compound  space group  system  functional  mean atomic volume [Å3/atom]  expt.
LiAlS2  P212121  -  r2SCAN meta-GGA  20.4  -
KNH2  P2_1/m  -  r2SCAN meta-GGA  13.1  volume = 13.86 Å³/atom (diffraction)
Ba2PdH4  P2_1/m  -  r2SCAN meta-GGA  17.8  -
Cr2F5  C2/c  -  r2SCAN+U  12.8  volume = 12.87 Å³/atom (diffraction)
K2Cu2TiS4  P4_2/nnm  -  DFT (PBE)  22.5  -
Sr(OH)F·2H2O  Cmc2_1  -  r2SCAN+rVV10  8.7  -
CdCl2-type CdBr2  -  -  r2SCAN+rVV10  28.8  -
Ba2OSe  P4/nmm  -  r2SCAN+rVV10  29.1  -
TlBiF4  P-1  -  r2SCAN meta-GGA  16.3  -
TiV12  I4/m  -  DFT (PBE)  13.7  -
CsTl3Te4  P4/mcc  no spin  r2SCAN+rVV10  35.9  -
LaPd3Au2  P6/mmm  -  r2SCAN meta-GGA  19.5  -
Na4SI2  I4/mmm  -  HSEsol  31.1  -
LiV4OF7  P4mm  -  r2SCAN+U  11.5  -
Zr2V3Os  P63/mmc  -  r2SCAN meta-GGA  16.5  -
Ti3Rh  Pm-3n  -  DFT (PBE)  15.8  -